First-principles data

NaRuBiSbO6 (space group R3), +2.4% biaxial strain in the (0001) plane / optPBE-vdW / density of states within about 0.2 eV of the Fermi level: 0.475 states/eV per atom / spin polarisation near the Fermi level: -99.19 % / largest spin moment on one atom: 0.794 μB
VCoGe (space group P42/mmc) / DFT-LDA (remark: doubtful: it includes the strain energy of another functional's geometry) / energy relative to the F-43m order: 294.5 meV/atom
Pb1 S6 Zn5 (space group P3m1) / r2SCAN+D3(BJ) / mean electron mass: 0.92 electron masses
Co1 Mo1 Pd2 (space group P4/mmm) / DFT (r2SCAN) / net moment: 0.58 μB per atom
Cu3Fe7Ni2Pd2 (space group P4mm) / DFT (r2SCAN) / density of states within about 0.4 eV of the Fermi level: 0.614 states/eV per atom / spin polarisation near the Fermi level: -56.37 % / largest spin moment on one atom: 2.970 μB
Ta3NbO5 (space group Cm) / MACE-MPA-0 (machine-learned potential) (remark: doubtful: it relaxed to a cell whose proportions differ from the given one's by over 8%) / bulk modulus: 227 GPa
Cd1 O3 Sn2 (space group Pmn2₁), fixed Sn₂MgO₃ cell / rev-vdW-DF2 / hole mass (harmonic mean over directions): 0.434 m_e
Ru3Cu4 (space group R3m) / PET-OMat-S (machine-learned potential) / volume: 13.0 Å³ per atom
B1 C1 Ge2 Nb4 (space group P312) / MACE-MPA-0 (machine-learned potential) / lowest optical phonon at the zone centre (negative if imaginary): 88.44 cm⁻¹
barium metasilicate (space group P2₁2₁2₁), -2.4% biaxial strain parallel to (001) / DFT (r2SCAN) / lattice constant a: 4.477 Å / lattice constant b: 5.483 Å / lattice constant c: 12.76 Å / density: 4.525 g/cm³ / mean distance to the nearest neighbour: 1.813 Å / shortest distance from Ba to its first shell of neighbours: 2.603 Å [experiment: BaSiO3 (P212121): a = 4.58, b = 5.611, c = 12.431 Å (XRD, on the paper's own axes); unstrained BaSiO3 (P212121): density = 4.4 g/cm³ (given as specific gravity)]
Pt2 Sm1 Zn2 (space group P4/mmm) / MACE-MPA-0 (machine-learned potential) / bulk modulus: 104 GPa
La1 N2 (space group Fm-3m) / AM05 / volume: 15.9 Å³ per atom
C3 Mo1 Ta1 Ti1 (space group C2/c) / MS-PBEl (remark: doubtful: it includes the strain energy of another functional's geometry) / energy relative to the Imm2 order: -0.463 meV/atom
LiMgSc8Au2Zn4 (space group P2/m) / DFT (r2SCAN) / energy of formation: -0.44 eV per atom
Ce2 Cu2 O2 S1 Te1 (space group Imma) / DFT (r2SCAN) / density of states within about 0.4 eV of the Fermi level: 0.732 states/eV per atom / spin polarisation near the Fermi level: 98.30 % / largest spin moment on one atom: 0.961 μB
Cd4 Hf3 O12 Sn1 (space group P-1) / DFT (r2SCAN) / volume: 12.3 Å³ per atom
lead metastannate (space group R-3), fixed CaSnO₃ cell / HSE12s / calculated band gap: 3.04 eV [experiment: unstrained PbSnO3 (Fd-3m): band gap = 2.8 eV (powder, UV-vis diffuse reflectance)]
Mn2FeSn (space group P4/mmm) / DFT (r2SCAN) (remark: doubtful) / energy of formation: 0.01 eV per atom
phi-AgIn₂, uniaxial ε_[001] = +1.5%, ε⊥ = 0 / DFT (r2SCAN) (remark: doubtful: the k-mesh, or the interpolation on it, may be too coarse) / shortest distance from Ag to its first shell of neighbours: 2.911 Å
W2 Zr3 (space group I4/mmm), -1.6% uniaxial deformation along [001] / hybrid DFT (HSE06) / volume: 19.9 Å³ per atom
N1 Nb1 Ni1 O1 (space group P4/nmm) / DFT (PBEsol) / energy of formation: -0.84 eV per atom
magnesium methanide (space group Fm-3m), -0.75% biaxial strain parallel to (001) / optB88-vdW (remark: doubtful) / mean electron mass: 0.26 electron masses
ZrNi2Sn (space group Fm-3m) / DFT (PBEsol) / density of states within about 0.2 eV of the Fermi level: 0.576 states/eV per atom / mean Fermi velocity: 3.682 10⁵ m/s
Mo1 O2 V1 (space group R-3m) / DFT (PBEsol) / lattice constant a: 2.695 Å / lattice constant c: 19.75 Å / density: 7.174 g/cm³ / mean distance to the nearest neighbour: 2.005 Å
plutonium(III) fluoride (space group P6₃/mmc), +2.4% uniaxial deformation along [11-20] / DFT (r2SCAN) / net moment: 1.25 μB per atom
Ge1 Se2 Sn1 (space group P4/mmm) / PET-OMAD-S (machine-learned potential) / volume: 23.9 Å³ per atom
MgTl2CdF6 (space group P4/mmm), at 3 GPa / M06-HF / calculated band gap: 11.31 eV
Pb4 Pd3 (space group R-3m) / DFT (PBEsol) / volume: 23.0 Å³ per atom
CdBe2S3 (space group Cc) / DFT (PBEsol) / onset of strong absorption (10 per μm): 3.738 eV / reflectance at 589 nm: 20.34 % / refractive index at 589 nm: 2.643 / extinction coefficient at 589 nm: 0.000 / refractive index at 193 nm: 2.987 / extinction coefficient at 193 nm: 2.178
Ag2 Pt1 Sc1 (space group P4/mmm) / SevenNet-0 (machine-learned potential) / elastic constant C44: 25.09 GPa / Poisson's ratio (Hill average): 0.388 / longitudinal speed of sound in a polycrystal: 3.656 km/s / transverse speed of sound in a polycrystal: 1.563 km/s / elastic Debye temperature: 202.1 K
Ga1 Sb1 Se1 (space group Cm) / SCAN0 / calculated band gap: 2.49 eV
Au2 Cs2 S5 Se1 (space group C2) / DFT (PBEsol) / mean electron mass: 0.50 electron masses